DFT results

Ir3Au (Cmmm), on the lattice of Pt3Au
functional: r2SCAN+SOC
N(E) within ~0.2 eV of EF: 1.449 states/eV per atom

cubic ZnRbCsSe (F-43m)
functional: hybrid DFT (HSE06)
calculated band gap: 2.38 eV

orthorhombic ZnPdLa2 (Amm2)
functional: DFT (r2SCAN)
room-temperature resistivity: 112.7 μΩ cm

monoclinic Cl (P2_1/c), at 1.5 GPa
functional: r2SCAN+D3(BJ)
frequency of the lowest Γ-point optical mode (negative values denote imaginary frequencies): 83.42 cm-1

Cu2ZnSiSeSTe2 (Cm)
functional: PET-MAD-S 1.6+D3(BJ) (machine-learned potential)
ΔHf: -0.37 eV atom⁻¹

cubic HgTe (F-43m), at 4 GPa
functional: DFT (r2SCAN)
a-axis lattice constant: 6.402 Å
density: 8.307 g cm⁻³
mean nearest-neighbour distance: 2.772 Å
shortest Hg nearest-neighbour distance: 2.772 Å
longest center-to-vertex distance in the Hg coordination polyhedron: 2.772 Å
(V − V0)/V0: -7.800 %
measured: HgTe (F-43m) at ambient pressure: a = 6.453 Å; HgTe (coloradoite, F-43m) at ambient pressure: density = 8.07 g/cm³ (natural mineral, specific gravity)

monoclinic TeSe2 (C2), under biaxial strain of -2.25% in the (010) plane, other dimensions fixed
functional: r2SCAN+D3(BJ)
remark: doubtful: two programs disagree under rev-vdW-DF2
mean nearest-neighbour distance: 2.487 Å
shortest Se nearest-neighbour distance: 2.430 Å
longest center-to-vertex distance in the Se coordination polyhedron: 2.601 Å

tetragonal PbAlMn2 (I4mm)
functional: DFT (r2SCAN)
density: 8.973 g cm⁻³
mean nearest-neighbour distance: 2.538 Å
a-axis lattice constant: 2.909 Å
c-axis lattice parameter: 15.04 Å
average Pb-site bond length (10 nearest neighbors): 2.912 Å

Ti3NiN (Cmcm)
functional: DFT (r2SCAN)
frequency of the lowest Γ-point optical mode (negative values denote imaginary frequencies): 146.1 cm-1

CaNiSn3 (I4mm)
functional: MS-B86bl
ΔHf: -0.42 eV atom⁻¹

orthorhombic Al4AsSb3 (Amm2)
functional: PBEsol0
calculated direct band gap: 1.766 eV

rhombohedral Pb5Se4Te (R-3m), (0001)-plane biaxial strain: -1%
functional: hybrid DFT (HSE06)
remark: without LO-TO splitting
highest Γ-point phonon frequency: 151 cm-1

rhombohedral Cs2Ge2O3 (R-3m)
functional: DFT (LDA)
C13: 6.44 GPa
C33: 39.92 GPa
C44: 12.13 GPa
Poisson's ratio (Hill): 0.215
polycrystalline longitudinal sound velocity: 3.659 km/s
S-wave velocity of the polycrystalline material: 2.205 km/s

rhombohedral FeMn3Hf2 (R-3m), +2% uniaxial deformation along [0001], cell otherwise fixed
functional: DFT-PBEsol
mean nearest-neighbour distance: 2.565 Å
shortest Mn nearest-neighbour distance: 2.412 Å
longest center-to-vertex distance in the Mn coordination polyhedron: 2.484 Å

orthorhombic AlIn3P3As (Amm2), (010)-plane biaxial strain: -2.4%
functional: DFT-PBEsol
remark: doubtful
average high-frequency dielectric constant: 10.70
directionally averaged long-wavelength refractive index: 3.270

VRh (Cmmm)
functional: DFT-PBEsol
N(E) within ~0.2 eV of EF: 0.813 states/eV per atom
mean magnitude of the group velocity on the Fermi surface: 2.740 10⁵ m/s
direction-averaged Drude plasma frequency: 4.041 eV
directionally averaged resistivity–mean free path product: 11.12 10⁻¹⁶ Ω m²